formula & symmetry & system & theory & remark & result & measured \\
\hline
Co₃FeGe & Cmcm & - & r2SCAN & - & E_form -0.15 eV per atom & - \\
V3FeCo4 & I4/mmm & at 2.5 GPa & MACE-MPA-0 (machine-learned potential) & - & volume per atom 11.3 A^3/atom & - \\
InAlTe₃ & R3m & - & r2SCAN+D3(BJ) & - & hole effective mass (harmonic mean over directions) 0.474 m0 & - \\
BiY₂O₂ & I4/mmm & external pressure of 5 GPa & r2SCAN & - & volume per atom 19.0 A^3/atom & - \\
Pb₂Mg₂S₃Se & Cmm2 & - & GAM & without LO-TO splitting & maximum zone-center phonon frequency (no LO-TO splitting) 288 1/cm & - \\
Sn₂CdZnCu₄S₈ & C2 & biaxially strained by +1% in the (001) plane & r2SCAN & - & volume per atom 20.7 A^3/atom & - \\
Hg₄PbS₃Te₂ & I4/mmm & - & MACE-MPA-0 (machine-learned potential) & - & volume per atom 26.3 A^3/atom & - \\
CsCl-type ruthenium monoaluminide & - & biaxially strained by +1.6% in the (110) plane & LAK & - & electronic density of states near the Fermi level (within about 0.2 eV) 0.787 states/eV per atom; mean Fermi speed 5.588 10⁵ m/s; strain-induced change in total energy 7.219 meV per atom; average of the two in-plane principal stresses (tension taken as positive) 5.847 GPa & - \\
HgBe2Zn2STe4 & P1 & - & SevenNet-0 (machine-learned potential) & - & K0 49 GPa & - \\
PdTlF₃ & Pm3̄m & - & PBEsol & - & K0 84 GPa & - \\
Mn₃Mg₃Se₂Te₄ & P3m1 & - & HSE06 & - & computed band gap Eg 1.59 eV & - \\
Cd₂BaRb₂S₄ & C2/m & at the lattice parameters of Cs₂BaCd₂S₄ & v2-sregTM & - & me* 0.30 m0 & - \\
Sn₅S₂SeTe₂ & I4mm & - & evGW0@r2SCAN & - & computed band gap Eg 0.28 eV & - \\
CuNiO₆ & R3̄ & - & r2SCAN & - & theoretical density 5.174 g/cm3; average nearest-neighbor distance ⟨dNN⟩ 1.831 Å; cell parameter a 4.557 Å; cell length c 11.68 Å; average distance from the O site to its 2 nearest neighbors 1.850 Å & - \\
FeHfSb & P6₃mc & - & HSE06 & doubtful: it includes the strain energy of another functional's geometry & E_form -0.25 eV per atom & - \\
NiCoB & Aem2 & - & PBEsol & doubtful & net spin moment 0.19 μB/atom & - \\
Al₆GaP₆Sb & R3m & - & PET-OMAD-S (machine-learned potential) & without LO-TO splitting & maximum zone-center phonon frequency (no LO-TO splitting) 459 1/cm & - \\
SnCo₄Fe & C2/m & - & TM & - & net spin moment 1.32 μB/atom & - \\
Co₆NiMn₅ & Cmmm & - & r2SCAN & - & volume per atom 11.7 A^3/atom & - \\
C₁₀H₄Br₂N₄S₄ & P2₁/c & - & HISS & - & computed Eg^dir 2.047 eV; hole effective mass (harmonic mean over directions) 1.187 m0 & - \\
SrZrSbAsO8 & Cm & - & SevenNet-0 (machine-learned potential) & - & volume per atom 16.5 A^3/atom & - \\
Ga₂TeSe & P3m1 & - & r2SCAN+D3(BJ) & - & hole effective mass (harmonic mean over directions) 0.271 m0 & - \\
triclinic CuWO4 & P-1 & +2.4% biaxial strain in the (001) plane & r2SCAN & - & cell parameter a 4.804 Å; length of lattice vector b 5.014 Å; cell length c 5.755 Å; theoretical density 7.554 g/cm3; average nearest-neighbor distance ⟨dNN⟩ 1.856 Å; smallest first-neighbour distance of tungsten 1.790 Å & CuWO4 (triclinic cuproscheelite, P-1): a = 4.709, b = 5.845, c = 4.884 Å (powder x-ray diffraction, on the paper's own axes); unstrained CuWO4 (P-1): density = 7.5 g/cm³ (298 K) \\
NbTaAgSb₃ & I2₁2₁2₁ & - & r2SCAN & - & volume per atom 20.9 A^3/atom & - \\